Computed values

In the lab, Li2CdSnS4 (Pmn21) shows a band gap of 3.26 eV (powder, diffuse reflectance). Within DFT-HSE06, wurtz-stannite Li₂CdSnS₄ is found to have a calculated band gap of 3.09 eV.
tetragonal zinc aluminum tin phosphide ZnAl₂SnP₄ (I4̄2m, no. 121) was studied in an optimally tuned hybrid with spin-orbit coupling, where its calculated band gap equals 2.12 eV.
Within DFT-HSE06, TlWSbO6 (Ima2) is found to have a calculated band gap of 4.21 eV.
Within DFT-HSE06, tetragonal silver zinc tin sulfide Ag₂ZnSnS₄ (I4̄, no. 82) is found to have a calculated band gap of 1.69 eV.
Within DFT-HSE06, CuZn2AlTe4 (I-42m) is found to have a calculated band gap of 2.26 eV.
Mg2AuGa3 (P3m1) was studied in DFT-r2SCAN, where its calculated band gap equals 0.00 eV.
rhombohedral AgNO₃ (R3c, no. 161) was studied in DFT-HSE06, where its calculated band gap equals 3.49 eV.
Within DFT-HSE06, orthorhombic PrPS (Pnma, no. 62) (remark: 4f levels left out) is found to have a calculated band gap of 0.75 eV.
Within HSE06 with spin-orbit coupling, Bi2Ge2S5 (P-3m1) is found to have a calculated band gap of 0.61 eV.
Within DFT-HSE06, Si2(CN2)N2 (Pba2) is found to have a calculated band gap of 5.95 eV.
MgZn2Te3 (Cmc21) was studied in DFT-HSE06, where its calculated band gap equals 2.68 eV.
Within DFT-HSE06, monoclinic zinc tungsten oxide Zn₂WO₄ (C2/c, no. 15) is found to have a calculated band gap of 1.88 eV.
Within r2SCAN+rVV10, tetragonal silver cadmium indium selenide AgCd₂InSe₄ (I4̄2m, no. 121) is found to have a calculated band gap of 0.64 eV.
Experiment gives Cs2TeCl6 (Fm-3m) an optical gap of 2.51 eV (powder, optical absorption edge). Within DFT-HSE06, vacancy-ordered double perovskite Cs₂TeCl₆ (Fm3̄m, no. 225) is found to have a calculated band gap of 3.40 eV.
orthorhombic radium tantalum oxide RaTa₈O₁₄ (Pbam, no. 55) was studied in DFT-r2SCAN, where its calculated band gap equals 0.48 eV.
Within DFT-r2SCAN, monoclinic Ba₂P₂Se₆ (P2₁/c, no. 14) is found to have a calculated band gap of 2.59 eV.